First-principles data

V<sub>4</sub>WRu [Cmmm]; r2SCAN+SOC; electronic DOS in a window of about ±0.2 eV centered on the Fermi energy: 0.486 states/eV per atom
ZnAl<sub>2</sub>SeTe<sub>3</sub> [P1]; PBEsol; CBM effective mass: 0.20 m₀
HfNAt, carbon replacing nitrogen (C<sub>N</sub>) in a sheet, 1 of 8 replaced; SOGGA (remark: doubtful); E<sub>vac</sub> − E<sub>F</sub>: 5.0 eV
CoAsO<sub>4</sub> [Pnc2], neutral cobalt on the arsenic site (Co<sub>As</sub>), supercell size: 48 atoms, reference: pure elements; GAM (remark: doubtful: it includes the strain energy of another functional's geometry); ΔE<sub>f</sub>: 1.7 eV
Zr<sub>2</sub>Co<sub>2</sub>Au(100) slab [P4/mbm], t<sub>film</sub> = 10.4 Å; EV93; electronic DOS in a window of about ±0.2 eV centered on the Fermi energy: 1.080 states/eV per atom
NaTl<sub>2</sub>BiI<sub>6</sub> [R3], lead replacing thallium (Pb<sub>Tl</sub>) (site 1 of 2), 25% Pb-doped; LDA; net spin magnetisation per cell: 0.999 μB; maximum local spin moment: 0.225 μB
Zr2Ti2VN5 [R-3m], Na substituting for Zr, 1 in 8; r²SCAN (remark: doubtful: the cells may differ in a second way, such as a distortion that only some of them made, so their differences needn't come from the stated change); electronic DOS in a window of about ±0.4 eV centered on the Fermi energy: 0.417 states/eV per atom
CdZnSnSe4 [I-4], neutral Sn vacancy, 35-atom cell, from the pure elements; r2SCAN+D3(BJ)-ATM; ΔE<sub>f</sub>: 4.2 eV
Ca2CdO3 [Immm]; SevenNet-l3i5+D3(BJ) (machine-learned potential); mean atomic volume: 14 Å3/atom
Ta<sub>5</sub>WMo<sub>6</sub>(001) slab [Immm], t<sub>film</sub> = 6.8 Å; r²SCAN; calculated band gap E<sub>g</sub>: 0.0 eV
Au<sub>7</sub>AgIn<sub>2</sub>Sb<sub>2</sub> [C2/m], phosphorus replacing antimony (P<sub>Sb</sub>), 1 of 4 replaced; GAM (remark: doubtful: it includes the strain energy of another functional's geometry); substitution energy: 1.4 eV
Ni<sub>5</sub>Cu<sub>4</sub> [I4/mmm], neutral copper on the nickel site (Cu<sub>Ni</sub>) (next to 6 Cu and 6 Ni), simulation box of 27 atoms; PBEsol; electronic DOS in a window of about ±0.4 eV centered on the Fermi energy: 1.384 states/eV per atom; spin polarisation of the electronic states near the Fermi level: -11.45 %; maximum local spin moment: 0.153 μB
TaNb<sub>6</sub>Co<sub>6</sub> [R-3m]; PET-OMat-S (machine-learned potential); bulk elastic modulus: 189 GPa
Ti2GaC MAX phase [P63/mmc]; r2SCAN+SOC (remark: doubtful: it includes the strain energy of another functional's geometry); formation energy per atom: -0.9 eV atom⁻¹
In<sub>2</sub>CuMnS<sub>4</sub> [I-42m], thallium replacing indium (Tl<sub>In</sub>), 1 of 8 replaced; vdW-DF2 (remark: doubtful: the cells may differ in a second way, such as a distortion that only some of them made, so their differences needn't come from the stated change); electronic DOS in a window of about ±0.4 eV centered on the Fermi energy: 0.267 states/eV per atom; spin polarisation of the electronic states near the Fermi level: -47.34 %; net spin magnetisation per cell: 18.79 μB
In<sub>3</sub>PAs<sub>2</sub>(100) slab [Imm2], t<sub>film</sub> = 8.5 Å; PBEsol; calculated band gap E<sub>g</sub>: 1.0 eV [experiment: bulk In3PAs2 (alloy, F-43m): band gap = 0.7 eV (0 K, transmission edge and photoluminescence)]
Al3Ga5As7Sb [Pm]; MACE-MPA-0+D3(BJ) (machine-learned potential); modulus of rigidity (Hill average): 33.33 GPa; polycrystalline Young's modulus (Hill): 86.99 GPa; frequency of the highest optical mode at Γ in the computed cell: 355.6 cm-1; VRH Poisson's ratio: 0.305; Vickers hardness predicted by an empirical model: 5.032 GPa; polycrystalline longitudinal sound velocity: 5.003 km s⁻¹
Hf<sub>3</sub>NbAl<sub>2</sub>C<sub>2</sub>(11-20) slab [P3m1], t<sub>film</sub> = 8.0 Å; optB88-vdW (remark: doubtful: it includes the strain energy of another functional's geometry); E<sub>surf</sub>: 2.6 J/m^2
Ba2YZrO6 [C2/m], neutral O vacancy (4-fold site), 30-atom cell, from the pure elements; PBEsol; ΔE<sub>f</sub>: -0.2 eV
BaPdGeSi2 [I4mm, No. 107]; PBEsol; lowest zone-center optical phonon frequency (negative if imaginary): 111.8 cm-1
V<sub>2</sub>CrGaO<sub>6</sub> [R3], nickel replacing vanadium (Ni<sub>V</sub>) (site 1 of 2), 1 of 8 replaced; HSE06; calculated ε(lowest unoccupied) − ε(highest occupied): 0.000 eV; net spin magnetisation per cell: 3 μB; maximum local spin moment: 2.813 μB
BaGaAlSeS<sub>3</sub> [Aem2]; r2SCAN+D3(BJ) (remark: doubtful: it includes the strain energy of another functional's geometry); mixing enthalpy with respect to P4/nbm BaGaAlS<sub>4</sub> and P4/nbm BaGaAlSe<sub>4</sub>: 4.676 meV per atom
Ag<sub>2</sub>Al [P-62m], neutral silver on the aluminum site (Ag<sub>Al</sub>) (site 1 of 2), 27-atom cell, Al-rich growth conditions; r²SCAN (remark: doubtful); ΔE<sub>f</sub>: 0.0 eV
LaPdGa2Si [Imm2]; r2SCAN+SOC; calculated band gap E<sub>g</sub>: 0.0 eV